Computed values

triclinic Ca2PdVO5 (space group P-1) by PBE+U => lattice constant a 5.304 Å, lattice constant b 5.476 Å, lattice constant c 8.372 Å
monoclinic TiHfCN (space group Pm), +0.8% uniaxial strain along [001] by DFT-r2SCAN => lattice constant a 6.311 Å, lattice constant b 4.413 Å, lattice constant c 7.098 Å, density 9.476 g/cm³, mean distance to the nearest neighbour 2.186 Å, shortest distance from Hf to its first shell of neighbours 2.200 Å
orthorhombic TlInAsI (space group Fmmm) by DFT-PBE => lattice constant a 7.467 Å, lattice constant b 11.58 Å, lattice constant c 12.35 Å, density 6.481 g/cm³, mean distance to the nearest neighbour 2.983 Å
PbAs2O6 (space group P-31m), at 2.5 GPa by DFT-PBEsol => lattice constant a 4.889 Å, lattice constant c 5.417 Å, density 6.708 g/cm³, mean distance to the nearest neighbour 1.918 Å, shortest distance from O to its first shell of neighbours 1.843 Å, longest distance from O to its first shell of neighbours 1.843 Å; vs expt.: PbAs2O6 (P-31m) at ambient pressure: density 6.42 g/cm³ (288 K); PbAs2O6 (PbSb2O6 type, P-31m) at ambient pressure: a = 4.87, c = 5.49 Å
hexagonal Ba2AgAuBi2 (space group P-6m2), -1% uniaxial strain along [0001] by DFT (LDA) => lattice constant a 4.860 Å, density 9.062 g/cm³, mean distance to the nearest neighbour 3.063 Å, shortest distance from Ag to its first shell of neighbours 2.806 Å, longest distance from Ag to its first shell of neighbours 2.806 Å, mean transverse strain 0.160 %
orthorhombic AlIn3Sb2Bi2 (space group Fmm2) by DFT-PBE => lattice constant a 9.644 Å, lattice constant b 9.682 Å, lattice constant c 10.16 Å, density 7.230 g/cm³, mean distance to the nearest neighbour 2.955 Å, shortest distance from Al to its first shell of neighbours 2.844 Å
SnSi2O6 (space group C222) by DFT-PBEsol => lattice constant a 5.240 Å, lattice constant b 9.543 Å, lattice constant c 5.884 Å, density 3.057 g/cm³, mean distance to the nearest neighbour 1.661 Å, shortest distance from O to its first shell of neighbours 1.624 Å
trigonal CaMg2Sb2 (space group P-3m1), +2.4% uniaxial strain along [1-100] by DFT-PBE => lattice constant a 4.766 Å, lattice constant c 7.543 Å, density 3.776 g/cm³, mean distance to the nearest neighbour 2.958 Å, shortest distance from Sb to its first shell of neighbours 2.879 Å, longest distance from Sb to its first shell of neighbours 3.327 Å; vs expt.: unstrained CaMg2Sb2 (Al2CaSi2 type, P-3m1): density 3.95 g/cm³ (direct density measurement); unstrained CaMg2Sb2 (P-3m1): a = 4.649, c = 7.561 Å (polycrystal, powder X-ray diffraction)